First-principles data

intermetallic Ti$_2$Fe$_2$In (P4/mbm) | PET-OMat-S (machine-learned potential) | bulk modulus K 124 GPa
intermetallic AuNiAl$_2$ (P3m1) | PET-OMat-S (machine-learned potential) | bulk modulus K 120 GPa
B4As3N (P-43m) | r²SCAN | bulk modulus K 169 GPa
manganese telluride MnTe (F$\bar{4}$3m) | PBEsol (remark: not the ground state) | bulk modulus K 32 GPa; vs experiment: MnTe (F-43m): bulk modulus 37 GPa (film, from Brillouin-scattering elastic constants)
Co$_3$AsO$_8$ (R$\bar{3}$m) | PET-OMat-S (machine-learned potential) | bulk modulus K 101 GPa
copper tin germanide Cu$_6$SnGe (P4/mmm) | HSE06 | bulk modulus K 108 GPa
strontium lead magnesium hydride SrPbMgH$_6$ (P3m1), at the lattice parameters of BaSrMgH$_6$ | PBEsol | bulk modulus K 26 GPa
zirconium platinum selenide ZrPt$_2$Se$_6$ (C2/m) | PET-MAD-S 1.6+D3(BJ) (machine-learned potential) | bulk modulus K 38 GPa
Rb2TeO4 (I4/mmm) | PBEsol | bulk modulus K 61 GPa
CO2 (I-42d) | PBEsol | bulk modulus K 149 GPa; vs experiment: bulk modulus 136 GPa (V (partially collapsed β-cristobalite), EOS fit to 8-65 GPa data, XRD equation of state)
Ba$_2$SrCaP$_2$O (Cmcm) | SevenNet-0 (machine-learned potential) | bulk modulus K 48 GPa
intermetallic Ru$_2$CuAl$_3$ (P4/mmm) | SevenNet-l3i5 (machine-learned potential) | bulk modulus K 149 GPa
platinum lead silicide Pt$_2$PbSi$_2$ (P6$_3$/mmc) | MACE-MPA-0 (machine-learned potential) | bulk modulus K 106 GPa
Cr4NiGaC2 (P-6m2) | SevenNet-0 (machine-learned potential) | bulk modulus K 163 GPa
BaCa3O4 (Pm-3m), on the lattice of SrCa3O4 | HSE06 (remark: doubtful: two programs disagree under PBEsol) | bulk modulus K 142 GPa
intermetallic CoPt$_5$Cu$_4$ (P4/mmm) | EAM (force field) | bulk modulus K 201 GPa
niobium germanide Nb$_{10}$Ge$_7$ (P$\bar{3}$1m) | PET-MAD-S 1.6 (machine-learned potential) | bulk modulus K 160 GPa
sodium scandium selenide NaScSe$_2$ (P6$_3$/mmc) | PBEsol | bulk modulus K 47 GPa
intermetallic CoPd$_7$ (Fm$\bar{3}$m) | PBEsol | bulk modulus K 205 GPa
InGeP (P3m1) | PBEsol | bulk modulus K 65 GPa
rubidium tin telluride Rb$_2$Sn$_3$Te$_5$ (C2/m) | PET-MAD-S 1.6 (machine-learned potential) | bulk modulus K 17 GPa
mercury cadmium telluride HgCd$_4$Te$_5$ (R3m) | Stillinger-Weber (force field) | bulk modulus K 43 GPa
potassium barium antimonide KBaSb (P$\bar{6}$2m) | PBEsol | bulk modulus K 24 GPa
Co5Ni (Cmmm) | SevenNet-0 (machine-learned potential) | bulk modulus K 151 GPa